CdZnIn₄O₈ (space group F-43m); PBE+D3; average electron effective mass 0.18 m_0
SnGeSi₄N₈ (space group Pm); GFN1-xTB (tight binding) (remark: without LO-TO splitting); highest Γ-point phonon frequency 939 cm^-1
CdSiCS (space group P3m1); DFT (PBEsol); hole conductivity effective mass (directional harmonic mean) 0.431 m_0
TiGeO₄ (space group Cmmm); DFT (PBE) (remark: without LO-TO splitting); highest Γ-point phonon frequency 772 cm^-1
CdInAlS₄, two-dimensional (2D) nanosheet; PBE+D3(BJ) (remark: doubtful: it includes the strain energy of another functional's geometry); E_form -0.76 eV per atom
Al (aluminum) (space group Im-3m); DFT (PBE); average volume per atom 16.9 Å^3/atom [measured: Al (Fm-3m): volume 16.41 Å³/atom (diffraction)]
Ce₂FeAlO₆ (space group P4/mmm); PET-OMat-S (machine-learned potential); bulk modulus B 110 GPa
VSnPtSe₆ (space group P3m1), +2% biaxial strain in the (0001) plane, other dimensions held; rev-vdW-DF2; magnetic moment 0.14 Bohr magnetons per atom
HfS₃ (hafnium trisulfide), two-dimensional (2D) nanosheet, on the lattice of TiS3; r2SCAN meta-GGA; CBM depth below vacuum 4.94 eV
TaVSe₅ (space group I4mm), at 4.5 GPa; DFT (PBE); ΔV/V -12.00 %
YGaN₂ (space group P4/mmm); PET-OMat-S (machine-learned potential); average volume per atom 12.8 Å^3/atom
AlB5N4P2 (space group Cm); MACE-MPA-0 (machine-learned potential) (remark: doubtful: it includes the strain energy of another functional's geometry); E_form -0.48 eV per atom
GeSiO₄ (space group Cc), +0.8% biaxial strain in the (001) plane; DFT (PBE) (remark: doubtful); hole conductivity effective mass (directional harmonic mean) 3.471 m_0
Hf3ZrO8 (space group P-4m2), -1% biaxial strain in the (100) plane; PET-MAD-S 1.6 (machine-learned potential); average volume per atom 11.0 Å^3/atom
WO₃ (tungsten trioxide) (space group Cmcm), +2.4% uniaxial strain along [001]; MACE-MPA-0 (machine-learned potential); average volume per atom 14.7 Å^3/atom [measured: unstrained WO3 (P21/c): volume 13.24 Å³/atom (diffraction)]
FePtNi₆ (space group Fm-3m); MACE-MPA-0 (machine-learned potential); bulk modulus B 216 GPa
Ag₂H₂OSe (space group Pm), +1.5% shear strain between [010] and [100]; MACE-MPA-0 (machine-learned potential); total energy per atom referenced to zero strain 0.064 meV/atom; shear stress 0.082 GPa
CuGaAsBr (space group I212121), +2.25% shear strain between [100] and [010]; DFT (PBE) (remark: doubtful); shear stress 0.739 GPa
Ti₅C₂N₃ (space group R-3m), -3% biaxial strain in the (0001) plane; DFT (PBEsol); a 2.909 Å; lattice parameter c 37.43 Å; ρ_calc 5.548 g/cm3; average nearest-neighbor distance 2.085 Å; shortest Ti–X distance (X in the first shell) 2.076 Å; maximum distance from Ti to its first-shell neighbors 2.106 Å
Rb₂Cs₂PBr (space group R-3m); DFT (PBE); minimum optical phonon frequency ω_min at the Γ point (imaginary modes negative) 32.12 cm^-1
ScBa₂Cu₃O₇ (space group Pmmm); MACE-MPA-0 (machine-learned potential); average volume per atom 13.4 Å^3/atom
Pb₂SbF (space group P4/mmm); SevenNet-0 (machine-learned potential) (remark: without LO-TO splitting); highest Γ-point phonon frequency 88 cm^-1
Cs₂SnGeI₆ (space group P4/mmm); WC (remark: doubtful: it includes the strain energy of another functional's geometry); E_form -1.21 eV per atom
Zn₂SSe (space group P3m1), -0.8% biaxial strain in the (0001) plane; HSE06 hybrid DFT; calculated min. direct gap 2.641 eV